1. TaFeGe in Pnma, (2 1 0) surface, no spin: PBEsol specific surface energy 2.32 J/m²
2. MnFe4Ga in P-3m1, (20-21) surface: r2SCAN specific surface energy 2.22 J/m²
3. Li2CdGeS4 in Pmn21: r2SCAN+rVV10 calculated electronic band gap 2.81 eV; vs measured: band gap = 3.05 eV (powder, diffuse reflectance)
4. calcium gallate in C2: a fit to the RPA's screening (on r2SCAN's bands) range-separation parameter 1.37 Å⁻¹
5. cesium superoxide in C2/m: r2SCAN average volume per atom 23.5 Å3/atom; vs measured: CsO2 (I4/mmm): volume = 24.55 Å³/atom (diffraction)
6. NaSrAs in P-62m: AFQMC on the volume (against r2SCAN+rVV10) relative change in cell volume on going from DFT to auxiliary-field QMC 0.7 %
7. BaLaZnRuO₆ in P1, (1 0 -1) surface: r2SCAN (remark: may be polar) specific surface energy 1.07 J/m²
8. LiBeN in P2₁/c, (1 0 0) surface: r2SCAN specific surface energy 0.69 J/m²
9. CaMg₃(CO₃)₄ in R32: r2SCAN ρ 2.89 g/cm^3, signed distance to the hull of all other phases (positive above) 5 meV/atom, cohesive energy 5.85 eV atom⁻¹; vs measured: density = 2.88 g/cm³ (huntite, X-ray)
10. TaMoO₄ in Cmmm: r2SCAN average volume per atom 11.8 Å3/atom
11. CoAl₂ in Fd-3m: PBEsol+DMFT at 600 K with a fixed double counting, paramagnetic DMFT spectral gap in the paramagnetic state 0.0 eV, ratio of the DMFT effective mass to the band mass 1.25, DMFT Sommerfeld coefficient per mole of formula units 4.9 mJ/(mol K²), max. local √⟨m_z²⟩ (DMFT) 1.31 μB, largest PM-state long-lived site magnetic moment along one axis calculated with DMFT 0.10 μB
12. K₃Ga₂As₂ in Immm: r2SCAN ΔH_f -0.55 eV atom⁻¹